Simulation summary

| formula | space group | case | expt. | functional | remark | calculated smallest direct band-gap energy E_g,dir [eV] |
|---|---|---|---|---|---|---|
| layered perovskite Ti2Nd2O7 | - | - | - | r2SCAN+D4 | 4f levels left out | 3.37 |
| fluorite-type HgF2 | - | - | - | vdW-DF3-opt2 | - | 0.81 |
| B1 LiF | - | - | band gap 13.6 eV (direct, at zone centre) | r2SCANh | - | 11.51 |
| ZnDyCsTe3 | Cmcm | on the r2SCAN+rVV10 structure | band gap 2.12 eV (approximate value) | CAM-B3LYP | 4f levels left out | 4.61 |
| tetragonal BiOI | P4/nmm | on the r2SCAN+rVV10 structure | smallest direct gap 1.94 eV (298 K, optical absorption) | G0W0@PBE | - | 2.85 |
| InBiBa2S5 | Cmc21 | on the r2SCAN+rVV10 structure | - | LC-ωPBE | - | 7.37 |
| tetragonal ADA (NH6AsO4) | - | - | - | r2SCAN+rVV10 | - | 5.15 |
| zinc-blende ZnS | F-43m | - | band gap 3.54 eV (zincblende, 300 K, direct) | B3LYP | - | 3.35 |
| 2H-MoSe2 | P63/mmc | - | smallest direct gap 1.55 eV (single crystal, 300 K, A exciton transition energy, exciton binding not added, piezoreflectance) | LAK | - | 1.42 |
| Mg10Si3O18H4 | Pnn2 | - | - | revTPSS | - | 5.21 |
| Li2In2GeSe6 | Cc | on the r2SCAN+rVV10 structure | band gap 2.3 eV (powder) | r2SCAN0 | - | 3.05 |
| TlSe-type InTlSe2 | - | - | smallest direct gap 1.36 eV (TlSe type, single crystal, forbidden direct transition fit, optical absorption) | HSE06+D3 | - | 0.93 |